Calculated properties

Q: What does r2SCAN meta-GGA give for HfZrRu2 [Fm-3m]?
A: The atomic volume is 17 Å³ per atom.

Q: What does the Boltzmann equation for a metal (on r2SCAN's electron-phonon coupling, with PBEsol's spin-orbit correction) give for tetragonal La5BiTe4 [I4/mmm, no. 139]?
A: The electron mean free path λ at 300 K (r2SCAN, with any SOC correction) is 5.9 nm, the phonon-limited electrical resistivity at 300 K (r2SCAN, including any spin-orbit correction) is 32.39 μΩ cm, the line resistivity at 8 nm linewidth and 300 K (square cross-section, r2SCAN with any spin-orbit coupling correction) is 48.0 μΩ cm, the Drude momentum relaxation time of electrons at 300 K in r2SCAN, with any spin-orbit coupling correction included is 8.9 fs, the electrical resistivity anisotropy ratio (max/min) is 1.19 and the smallest principal value of the phonon-limited resistivity tensor at 300 K is 30.69 μΩ cm.

Task: estimate the r2SCAN with independent particles and G0W0's gap, at long wavelengths result for orthorhombic mercuric sulfate [Cmcm, no. 63].
Answer: long-wavelength birefringence in the independent-particle approximation 0.045 and n(0) (IPA) 1.71
In experiments on HgSO4 (Pmn21), the refractive index is 1.81 (at 589 nm, middle principal value).

Task: estimate the r2SCAN meta-GGA result for a (111)-oriented surface of tetragonal Dy3PaNi4B16 [I-4m2, no. 119] (NSP calculation).
Answer: electron work function 4.2 eV

Task: estimate the r2SCAN meta-GGA result for cubic SiOS [I-43m, no. 217].
Answer: formation energy per atom -1.8 eV atom⁻¹

Q: What does HSE06 hybrid DFT give for ZnWN2 [P-6m2] (no spin)?
A: The atomic volume is 11 Å³ per atom.

Q: What does r2SCAN+rVV10 give for cubic Mg2GeS4 [Fd-3m, no. 227]?
A: The crystal density is 3.06 g/cc, the energy relative to the most stable decomposition products is 103 meV per atom and the cohesive energy (E_coh) is 3.94 eV atom⁻¹.

Q: What does r2SCAN meta-GGA give for a (111)-oriented surface of cubic FeBe2Si [F-43m, no. 216]?
A: The surface formation energy is 1.2 J/m^2.

Task: estimate the r2SCAN meta-GGA result for tetragonal ZnGa2SnP4 [I-42m, no. 121].
Answer: incompressibility 80 GPa

Task: estimate the GGA-PBEsol result for NaMo3Tc3Te3Se5 [R3] (carriers: holes, per-atom: 0.1).
Answer: superconducting transition temperature at a doping of 0.1 holes per atom 30.1 K, superconducting transition temperature from anisotropic theory with 0.1 holes per atom 26.6 K, electron-phonon coupling strength at a hole concentration of 0.1 per atom 3.19 and electron-phonon-coupling-weighted log-average phonon energy at a hole concentration of 0.1 per atom 9.8 meV

Q: What does r2SCANh give for orthorhombic LiGaAl3P3S2 [Cmc21, no. 36]?
A: The calculated direct band gap is 3.01 eV, the calculated E_gap with SO coupling is 2.96 eV, the crystal density is 2.58 g/cc and the energy relative to the most stable decomposition products is 32 meV per atom.

Q: What does HSE06 hybrid DFT give for wolframite-type zinc molybdate?
A: The magnetization M is 0.0 μB per atom.

Task: estimate the Boltzmann equation in PET-OMat, on a structure that the potential relaxed and DFT didn't result for orthorhombic molybdenum tetrafluoride [Fdd2, no. 43] (temperature: 300).
Answer: proportion of lattice thermal conductivity due to interband phonon tunnelling at 300 K (Boltzmann transport, machine-learned interatomic potential) 7.03 %, four-phonon scattering fraction for heat-carrying phonons at 300 K (BTE, MLIP) 22.8 %, phonon mean free path at which the normalized cumulative κL reaches 0.5 (BTE with an MLFF, T = 300 K) 19.2 nm, lattice thermal conductivity κa at 300 K (Boltzmann transport, ML potential) 3.62 W/m-K, lattice thermal conductivity along the b axis at 300 K from the Boltzmann transport equation with a machine-learning potential 3.58 W/m-K and lattice thermal conductivity along the c axis at 300 K (BTE, MLIP) 1.55 W/m-K

Task: estimate the r2SCAN meta-GGA result for orthorhombic Ac2Te3S2 [Cmcm, no. 63].
Answer: formation energy per atom -1.7 eV atom⁻¹

Task: estimate the r2SCAN, quasi-harmonic to first order result for hexagonal RhBO3 [P6322, no. 182].
Answer: direction-averaged linear expansion coefficient αL(300 K) computed with the r2SCAN functional 4.5 ×10⁻⁶ K⁻¹, mean αL (r²SCAN, 300–1000 K) 6.0 ×10⁻⁶ K⁻¹, mode-averaged Grüneisen parameter at 300 K calculated with the r²SCAN functional 1.07 and thermal pressure coefficient αK_T at 300 K calculated with r²SCAN 2.86 MPa/K

Q: What does r2SCAN meta-GGA give for triclinic LaLu(BO3)2 [P-1, no. 2]?
A: The atomic volume is 12 Å³ per atom.

Q: What does r2SCAN, from the Fermi surface give for Ti3GaN [Pm-3m]?
A: The ⟨ωp⟩ is 1.91 eV.

Task: estimate the phonons alone in r2SCAN, at 300 K result for Ti3Nb2N4 [P-3m1] (spin-orbit: if heavy).
Answer: phonon-limited electrical resistivity at 300 K (r2SCAN, including any spin-orbit correction) 31.66 μΩ cm and electron mean free path λ at 300 K (r2SCAN, with any SOC correction) 3.5 nm

Task: estimate the r2SCAN meta-GGA result for a (30-1)-oriented surface of monoclinic ordered CuBSe0.5S1.5 [C2, no. 5].
Answer: surface formation energy 0.4 J/m^2

Task: estimate the r2SCAN meta-GGA result for hexagonal CuAl4O8H3 [P-6m2, no. 187].
Answer: crystal density 3.83 g/cc and cohesive energy (E_coh) 5.42 eV atom⁻¹

Task: estimate the HSE06 hybrid DFT result for orthorhombic tin selenide [Ama2, no. 40].
Answer: calculated direct band gap 1.28 eV, crystal density 5.90 g/cc and energy relative to the most stable decomposition products 16 meV per atom
In experiments on SnSe (orthorhombic layered, Pnma), the smallest direct gap is 1.06 eV (single crystal, 300 K, spectroscopic ellipsometry). In experiments on SnSe (orthorhombic, Pnma), the density is 6.18 g/cm³.

Q: What does derived from AMSET without the carriers' screening of phonons (r2SCAN's bands fitted to HSE06's, with spin-orbit coupling), and from the phonons' Boltzmann equation (r2SCAN+rVV10) give for monoclinic PbSn2GeTe4 [Cm, no. 8] (temperature: 300)?
A: The peak n-type ZT at 600 K with the lattice thermal conductivity scaled from 300 K is 1.54.

Task: estimate the r2SCAN meta-GGA result for hexagonal ordered Hf0.5Ti0.5N [P63/mmc, no. 194] (wavelength: 633, thickness: 10).
Answer: absolute reflectance anisotropy between polarizations at 633 nm 24 points

Q: What does GGA-PBEsol give for orthorhombic Ba2AgO3 [Immm, no. 71]?
A: The calculated energy gap is 0.0 eV.

Q: What does r2SCAN meta-GGA give for hexagonal Re6OsIr [P-6m2, no. 187]?
A: The shear modulus of elasticity is 227 GPa and the Young's modulus E is 572 GPa.

Task: estimate the rev-vdW-DF2 result for orthorhombic Sn6I5Cl7 [Pmn21, no. 31].
Answer: magnetization M 0.0 μB per atom

Q: What does r2SCAN meta-GGA give for tetragonal TaRe2B [I-4, no. 82]?
A: The crystal density is 17.75 g/cc, the energy relative to the most stable decomposition products is 202 meV per atom, the cohesive energy (E_coh) is 7.59 eV atom⁻¹ and the density of states at the Fermi energy is 0.56 per eV per atom.

Q: What does r2SCAN meta-GGA give for InI [Fm-3m]?
A: The shear modulus of elasticity is 6 GPa and the Young's modulus E is 16 GPa.

Task: estimate the DD-r2SCANH result for hexagonal magnesium sulfide [P63/mmc, no. 194].
Answer: calculated energy gap 5.1 eV

Q: What does HSE06 hybrid DFT give for tetragonal NaMnAs [P4/nmm, no. 129]?
A: The calculated energy gap is 1.6 eV.

Q: What does r2SCAN meta-GGA give for rhombohedral CoRuBe8AlSi [R3m, no. 160]?
A: The crystal density is 4.50 g/cc, the energy relative to the most stable decomposition products is -5 meV per atom and the cohesive energy (E_coh) is 4.50 eV atom⁻¹.

Q: What does phonons alone in r2SCAN, at 300 K give for ScMgB4 [P6/mmm]?
A: The electron MFP at 300 K from r²SCAN is 16.2 nm.